Calculated properties

Crystal, Space group, Case, Method, Remark, Result, expt.
Ba2YNbO6, Fm-3m, -, WC, -, calculated band gap 2.9 eV, "band gap 3.8 eV (powder, diffuse reflectance)"
Zr2SrBaO6, #123, [001] axis strained uniaxially by +1.6%, GGA-PBEsol, -, calculated band gap 3.1 eV, -
w-boron nitride, #186, "+2% [0001] uniaxial strain, lateral dimensions fixed", GGA-PBEsol, -, mean distance to the nearest neighbour 1.563 Å; shortest distance from N to its first shell of neighbours 1.563 Å; longest distance from N to its first shell of neighbours 1.607 Å, -
indium monoselenide, -, "2D form, +0.75% in-plane biaxial strain", HSE06@PBE, -, electron affinity 4.1 eV, -
Bi, Im-3m, -, GGA-PBEsol, -, density of states within about 0.4 eV of the Fermi level 0.678 states/eV per atom, -
Ni2AsBr, #115, [100] axis strained uniaxially by +2.4%, WC, -, "energy relative to the unstrained cell 2.216 meV/atom; uniaxial stress, positive in tension 1.721 GPa", -
ordered SnSe1.5Te0.5, -, 2D form, LDA, -, density of states within about 0.2 eV of the Fermi level 0.232 states/eV per atom, -
CuAu-ordered GaAs0.5P0.5, -, (001) in-plane biaxial strain of +3%, GGA-PBE, -, "energy relative to the unstrained cell 13.42 meV/atom; mean in-plane stress, positive in tension 3.213 GPa", -
cubic perovskite barium metaplumbate, -, -, LDA, doubtful, density of states within about 0.2 eV of the Fermi level 0.102 states/eV per atom, -
Pb2SbTaO6, #25, -, rev-vdW-DF2, -, mean electron effective mass 0.50 electron masses, -
β-Sn, I41/amd, -, GGA-PBEsol, -, volume 27 Å³ per atom, volume 27.05 Å³/atom (diffraction)
Pb2Mn3O8, R-3m, -, PBE+U, -, formation energy -1.7 eV per atom, -
In2BSb3, #164, "+2% (11-20) biaxial strain, out-of-plane dimension fixed", GGA-PBEsol, -, "density of states within about 0.2 eV of the Fermi level 0.443 states/eV per atom; mean in-plane stress, positive in tension 2.204 GPa", -
BiVNiO6, #9, -, GGA-PBEsol, -, lattice constant a 10.37 Å; lattice constant b 9.300 Å; lattice constant c 5.503 Å; density 5.595 g/cm³; mean distance to the nearest neighbour 1.812 Å; β of the conventional cell 111.9 °, -
MgAgCu, Imma, -, GGA-PBEsol, -, volume 16 Å³ per atom, -
Ba2MnTcO6, I4/mmm, -, PBE+U, -, net magnetic moment 0.0 μB per atom, -
Mo2WTaN4, #156, -, PET-OMat-S (machine-learned potential), -, elastic constant C44 215.8 GPa, -
GaAlIn2Sb3As, #8, -, r2SCAN+D3(BJ)-ATM, -, volume 30 Å³ per atom, -
CuGdS2, #14, -, PBE+U, -, volume 19 Å³ per atom, volume 18.79 Å³/atom (diffraction)
NiCo4Fe5, #123, -, EAM (force field), -, volume 11 Å³ per atom, -
Sc2BN3, #139, -, PET-MAD-S 1.6 (machine-learned potential), -, lowest optical phonon at the zone centre (negative if imaginary) -445.7 cm⁻¹, -
AlSc2Ga3N6, P3m1, -, GGA-PBEsol, -, hole mass (harmonic mean over directions) 0.686 m_e, -
Mo3SnTe8, P-6m2, -, rev-vdW-DF2, -, density of states within about 0.4 eV of the Fermi level 0.257 states/eV per atom, -
ZnK4As2, #166, -, GGA-PBEsol, -, formation energy -0.4 eV per atom, -
Zr2TiHfO8, #71, -, GGA-PBE, without LO-TO splitting, highest zone-center phonon frequency 763 cm⁻¹, -
ordered Ge1.5Si1.5N4, #174, -, GGA-PBE, doubtful, hole mass (harmonic mean over directions) 4.444 m_e, -
ordered Sn0.4Si0.6C, #156, -, LAK, -, mean electron effective mass 0.41 electron masses, -
beta-antimony telluride, -, -, LDA, -, volume 31 Å³ per atom, Sb2Te3 (R-3m): volume 31.24 Å³/atom (diffraction)
selenium, #12, -, r²SCAN, doubtful, density of states within about 0.2 eV of the Fermi level 0.137 states/eV per atom, -
Al4Ga4P7Sb, #6, -, GGA-PBE, doubtful, mean electron effective mass 0.32 electron masses, -
AlTaF5, #71, (001) in-plane biaxial strain of +3%, PBE+D3(BJ), -, "density of states within about 0.2 eV of the Fermi level 1.054 states/eV per atom; mean in-plane stress, positive in tension 3.595 GPa", -
LaLi4Rb, #191, [0001] axis strained uniaxially by -2%, MACE-MPA-0 (machine-learned potential), -, "energy relative to the unstrained cell 0.616 meV/atom; uniaxial stress, positive in tension -0.252 GPa", -